Computed values

With GGA-PBEsol, we obtain for MoPt2Co (space group P4/mmm) a total magnetic moment per atom of 0.55 Bohr magnetons per atom.
Calculations on Na2PtI6 (space group R-3) (-3% uniaxial strain along [11-20]) with HSE06+D3(BJ) yield a cell volume per atom of 32.3 Å3/atom.
Calculations on LaIr5Al2 (space group I4/mmm) with HSE yield a lowest q = 0 optical phonon frequency ν_opt (minus sign if imaginary) of 71.42 cm-1.
With TM, we obtain for Zr4N (space group Pm-3m) a density of electronic states g(E) within roughly 0.2 eV on either side of the Fermi level of 0.877 states/eV per atom.
With HSE, we obtain for MgZn3Se3Te (space group Cm) a max. Γ phonon freq. (computed cell) of 300.7 cm-1 and an E_mix (ref. Zn4Se3Te and Mg4Se3Te, both Cm) of 8.184 meV per atom.
With r²SCAN, we obtain for CuInSiSe4 (space group I-4) a static relative permittivity of 10.2.
With OFR2, we obtain for NiAuIn4 (space group P4/mmm) (remark: doubtful) a density of electronic states g(E) within roughly 0.4 eV on either side of the Fermi level of 0.403 states/eV per atom.
With GGA-PBEsol, we obtain for PbSi2Ge3 (space group Imm2) a density of electronic states g(E) within roughly 0.2 eV on either side of the Fermi level of 0.081 states/eV per atom, a Voigt–Reuss–Hill shear modulus of 39.04 GPa, an E_Hill of 97.14 GPa, a Voigt-Reuss-Hill Poisson ratio ν_VRH of 0.244, a vL (polycrystal) of 4.569 km/s and an isotropic aggregate VS of 2.658 km/s.
With r2SCAN+SOC, we obtain for Y3AsBi2 (space group P-3m1) (on the lattice of Y3PBi2) a computed VBM–CBM gap of 0.00 eV.
With vdW-DF2, we obtain for Y2AlInO6 (space group Cm) a computed VBM–CBM gap of 2.86 eV.
In experiments on BAs (F-43m), the volume is 13.63 Å³/atom (diffraction). Calculations on zinc-blende BAs with GFN1-xTB (tight binding) yield a cell volume per atom of 13.1 Å3/atom.
Calculations on TiAgCu (space group I4mm) (on the lattice of ZrAgCu) with BEEF-vdW (remark: without LO-TO splitting) yield a highest Γ-point phonon frequency of 186 cm-1.